Computed values

* Sr$_{4}$Al$_{4}$Si$_{4}$H$_{3}$ (space group No. 156): DFT (r2SCAN) highest magnetic moment on any atom 0.06 Bohr magnetons, saturation magnetization 0.04 T, unsigned degree of spin polarisation at E$_{F}$ 18 %
* Be4PN2 (space group Fd-3m): DFT (r2SCAN) (remark: the magnetic order is undecided) highest magnetic moment on any atom 0.10 Bohr magnetons, saturation magnetization 0.07 T, unsigned degree of spin polarisation at E$_{F}$ 38 %
* WMnP$_{2}$ (space group No. 164): DFT (r2SCAN) highest magnetic moment on any atom 2.52 Bohr magnetons, saturation magnetization 0.00 T, unsigned degree of spin polarisation at E$_{F}$ 0.0 %, energy advantage of parallel spin alignment over the best alternative arrangement -30 meV per magnetic atom
* Li$_{4}$FeAs$_{2}$ (space group No. 28): hybrid DFT (HSE06) highest magnetic moment on any atom 3.38 Bohr magnetons, saturation magnetization 0.00 T
* CeSi (space group Pnma): DFT (r2SCAN) (remark: the magnetic order is undecided) highest magnetic moment on any atom 1.05 Bohr magnetons, saturation magnetization 0.00 T, unsigned degree of spin polarisation at E$_{F}$ 0.0 %, energy advantage of parallel spin alignment over the best alternative arrangement -0.4 meV per magnetic atom; vs measured: saturation moment per atom = 0.875 μB (orthorhombic FeB-type, single crystal)
* LiCrSn$_{2}$Se$_{6}$ (space group No. 162): r²SCAN+rVV10 highest magnetic moment on any atom 2.88 Bohr magnetons, saturation magnetization 0.00 T, energy advantage of parallel spin alignment over the best alternative arrangement -34 meV per magnetic atom
* TlRh3Te2 (space group P6/mmm): DFT (r2SCAN) (remark: the magnetic order is undecided) highest magnetic moment on any atom 0.18 Bohr magnetons, saturation magnetization 0.06 T, unsigned degree of spin polarisation at E$_{F}$ 12 %, energy advantage of parallel spin alignment over the best alternative arrangement 2 meV per magnetic atom
* Mn2Cu4InAl (space group R-3m): DFT (r2SCAN) highest magnetic moment on any atom 3.82 Bohr magnetons, saturation magnetization 0.83 T, unsigned degree of spin polarisation at E$_{F}$ 16 %, energy advantage of parallel spin alignment over the best alternative arrangement 28 meV per magnetic atom
* La3YSb2 (space group P-4m2): DFT (r2SCAN) (remark: the magnetic order is undecided) highest magnetic moment on any atom 0.13 Bohr magnetons, saturation magnetization 0.02 T, unsigned degree of spin polarisation at E$_{F}$ 5 %, energy advantage of parallel spin alignment over the best alternative arrangement 1 meV per magnetic atom
* MnBr2 (space group Fd-3m): r²SCAN+U+rVV10 highest magnetic moment on any atom 4.56 Bohr magnetons, saturation magnetization 0.00 T, energy advantage of parallel spin alignment over the best alternative arrangement -1 meV per magnetic atom; vs measured: MnBr2 (trigonal, P-3m1): ordered moment = 5 μB (for Mn, 1.35 K)
* Li$_{3}$SrCo$_{2}$P$_{3}$ (space group No. 99): DFT (r2SCAN) (remark: the magnetic order is undecided) highest magnetic moment on any atom 0.68 Bohr magnetons, saturation magnetization 0.11 T, unsigned degree of spin polarisation at E$_{F}$ 15 %, energy advantage of parallel spin alignment over the best alternative arrangement 1 meV per magnetic atom
* Co$_{3}$Ge$_{4}$ (space group No. 98): DFT (r2SCAN) highest magnetic moment on any atom 0.44 Bohr magnetons, saturation magnetization 0.12 T, unsigned degree of spin polarisation at E$_{F}$ 95 %, energy advantage of parallel spin alignment over the best alternative arrangement 19 meV per magnetic atom
* Ti2Cu (space group I4/mcm): r²SCAN+rVV10 highest magnetic moment on any atom 0.54 Bohr magnetons, saturation magnetization 0.00 T, unsigned degree of spin polarisation at E$_{F}$ 0.0 %, energy advantage of parallel spin alignment over the best alternative arrangement -15 meV per magnetic atom
* LaRu$_{3}$Ge$_{2}$ (space group No. 191): DFT (r2SCAN) highest magnetic moment on any atom 0.33 Bohr magnetons, saturation magnetization 0.00 T, unsigned degree of spin polarisation at E$_{F}$ 0.0 %, energy advantage of parallel spin alignment over the best alternative arrangement -1 meV per magnetic atom
* Y7Pt3 (space group P63mc): DFT (r2SCAN) highest magnetic moment on any atom 0.21 Bohr magnetons, saturation magnetization 0.11 T, unsigned degree of spin polarisation at E$_{F}$ 24 %
* Ca2ReH6 (space group Fm-3m): DFT (r2SCAN) (remark: the magnetic order is undecided) highest magnetic moment on any atom 0.34 Bohr magnetons, energy advantage of parallel spin alignment over the best alternative arrangement -5 meV per magnetic atom
* YZrBi (space group No. 139): r²SCAN+rVV10 (remark: the magnetic order is undecided) highest magnetic moment on any atom 0.13 Bohr magnetons, unsigned degree of spin polarisation at E$_{F}$ 26 %
* CuFeGa$_{2}$Te$_{4}$ (space group No. 156): r²SCAN+rVV10 highest magnetic moment on any atom 3.26 Bohr magnetons, saturation magnetization 0.00 T, unsigned degree of spin polarisation at E$_{F}$ 0.0 %, energy advantage of parallel spin alignment over the best alternative arrangement -250.7 meV per magnetic atom
* Li2CoBeP2 (space group P-4m2): DFT (r2SCAN) highest magnetic moment on any atom 0.94 Bohr magnetons, saturation magnetization 0.00 T, unsigned degree of spin polarisation at E$_{F}$ 0.0 %, energy advantage of parallel spin alignment over the best alternative arrangement -17.6 meV per magnetic atom
* BeCrF$_{6}$ (space group No. 148): r²SCAN+U highest magnetic moment on any atom 1.65 Bohr magnetons, saturation magnetization 0.29 T, energy advantage of parallel spin alignment over the best alternative arrangement 3 meV per magnetic atom
* C15 LaRu$_{2}$ (space group No. 227): DFT (r2SCAN) (remark: the magnetic order is undecided) highest magnetic moment on any atom 0.21 Bohr magnetons, saturation magnetization 0.07 T, unsigned degree of spin polarisation at E$_{F}$ 48 %, energy advantage of parallel spin alignment over the best alternative arrangement 3 meV per magnetic atom
* MnOs (space group P4/mmm): DFT (PBEsol) highest magnetic moment on any atom 1.96 Bohr magnetons, saturation magnetization 0.00 T, unsigned degree of spin polarisation at E$_{F}$ 0.0 %, energy advantage of parallel spin alignment over the best alternative arrangement -299 meV per magnetic atom
* CeRu2Ga2B (space group P4/mmm): DFT (r2SCAN) (remark: the magnetic order is undecided) highest magnetic moment on any atom 0.88 Bohr magnetons, saturation magnetization 0.00 T, unsigned degree of spin polarisation at E$_{F}$ 0.0 %, energy advantage of parallel spin alignment over the best alternative arrangement -4 meV per magnetic atom
* ThCo$_{2}$Si$_{2}$ (space group No. 139): r²SCAN+rVV10 highest magnetic moment on any atom 0.81 Bohr magnetons, saturation magnetization 0.21 T, unsigned degree of spin polarisation at E$_{F}$ 13 %, energy advantage of parallel spin alignment over the best alternative arrangement 7 meV per magnetic atom
* TiMnCo3Sn (space group P3m1): DFT (r2SCAN) highest magnetic moment on any atom 3.42 Bohr magnetons, saturation magnetization 0.88 T, unsigned degree of spin polarisation at E$_{F}$ 96 %, energy advantage of parallel spin alignment over the best alternative arrangement 47 meV per magnetic atom
* Mn2AuHg (space group Fm-3m): DFT (r2SCAN) highest magnetic moment on any atom 4.22 Bohr magnetons, saturation magnetization 0.00 T, unsigned degree of spin polarisation at E$_{F}$ 0.0 %, energy advantage of parallel spin alignment over the best alternative arrangement -71 meV per magnetic atom
* Ca2H2Br (space group P-3m1): r²SCAN+rVV10 highest magnetic moment on any atom 0.05 Bohr magnetons, saturation magnetization 0.07 T, unsigned degree of spin polarisation at E$_{F}$ 60 %
* RuSb3 (space group Im-3): DFT (r2SCAN) (remark: the magnetic order is undecided) highest magnetic moment on any atom 0.06 Bohr magnetons, saturation magnetization 0.01 T, unsigned degree of spin polarisation at E$_{F}$ 2 %, energy advantage of parallel spin alignment over the best alternative arrangement 0.0 meV per magnetic atom
* rutile manganese dioxide: r²SCAN+U highest magnetic moment on any atom 2.52 Bohr magnetons, saturation magnetization 0.00 T, energy advantage of parallel spin alignment over the best alternative arrangement -31 meV per magnetic atom; vs measured: ordered moment = 2.34 μB (rutile, for Mn, neutron scattering)
* YNi$_{5}$ (space group No. 191): DFT (r2SCAN) highest magnetic moment on any atom 0.51 Bohr magnetons, saturation magnetization 0.28 T, unsigned degree of spin polarisation at E$_{F}$ 52 %, energy advantage of parallel spin alignment over the best alternative arrangement 25 meV per magnetic atom
* SrYbRh$_{4}$ (space group No. 216): DFT (r2SCAN) (remark: the magnetic order is undecided) highest magnetic moment on any atom 0.36 Bohr magnetons, saturation magnetization 0.00 T, unsigned degree of spin polarisation at E$_{F}$ 0.0 %, energy advantage of parallel spin alignment over the best alternative arrangement -0.6 meV per magnetic atom
* VMnGe (space group No. 62): DFT (r2SCAN) highest magnetic moment on any atom 3.23 Bohr magnetons, saturation magnetization 0.55 T, unsigned degree of spin polarisation at E$_{F}$ 67 %